In the lab, ZnS (P63mc) shows a volume of 19.81 Å³/atom (diffraction). PBE predicts that rock-salt ZnS [Fm-3m] has a volume of 16.9 Å³/atom. PBEsol predicts that Co<sub>7</sub>Mo<sub>3</sub>Ti<sub>3</sub> [#160] (-1.5% (11-20) biaxial strain) has a volume of 12.1 Å³/atom. PET-OMat-S+D3(BJ) (machine-learned potential) gives 1T-HfS<sub>2</sub> [#164] (-2% (0001) biaxial strain) a volume of 20.8 Å³/atom. PET-OMat-S (machine-learned potential) gives Nb3Al5 [Pmmm] (+1.5% biaxial strain in the (001) plane) a volume of 16.8 Å³/atom. When ZnBaO2 (P3121) at ambient pressure is measured, the volume is 16.84 Å³/atom (diffraction). PBE gives ZnBaO<sub>2</sub> [#156] (under an applied pressure of 0.5 GPa) a volume of 19.0 Å³/atom. r2SCAN gives Hf2ZrSnO8 [I-42m] a volume of 11.2 Å³/atom. PBE gives InZr<sub>2</sub>S<sub>3</sub> [#164] (under an applied pressure of 0.5 GPa) a volume of 21.8 Å³/atom. PET-OMAD-S (machine-learned potential) predicts that HfTiO4 [C2/m] has a volume of 12.5 Å³/atom. Measurements on SnK2Cl6 (P4/mnc) find a volume of 27.61 Å³/atom (diffraction). PET-MAD-S 1.6 (machine-learned potential) gives tetragonal SnK<sub>2</sub>Cl<sub>6</sub> a volume of 28.0 Å³/atom. Measurements on Sb2SeTe2 (R-3m) find a volume of 30.32 Å³/atom (302 K, diffraction). MACE-MPA-0+D3(BJ) (machine-learned potential) gives tetradymite-type Sb2SeTe2 [R-3m] a volume of 29.8 Å³/atom. r2SCAN gives MgZnAl4O8 [Cm] (-0.75% biaxial strain in the (001) plane) a volume of 9.6 Å³/atom. r2SCAN gives AlGa<sub>5</sub>As<sub>6</sub> [#146] a volume of 22.8 Å³/atom. MACE-MPA-0 (machine-learned potential) gives Ba3ZnTa2O9 [P-3m1] a volume of 14.3 Å³/atom. When CuC2N2S2 (P-1) is measured, the volume is 17.25 Å³/atom (300 K, diffraction). PBE+D3(BJ) predicts that CuC2N2S2 [P-1] has a volume of 16.8 Å³/atom. PET-OMat-S (machine-learned potential) gives Cu<sub>2</sub>BaS<sub>3</sub> [#63] a volume of 21.0 Å³/atom. PBEsol predicts that Zn<sub>4</sub>Ca<sub>3</sub>P<sub>4</sub> [#71] has a volume of 18.2 Å³/atom.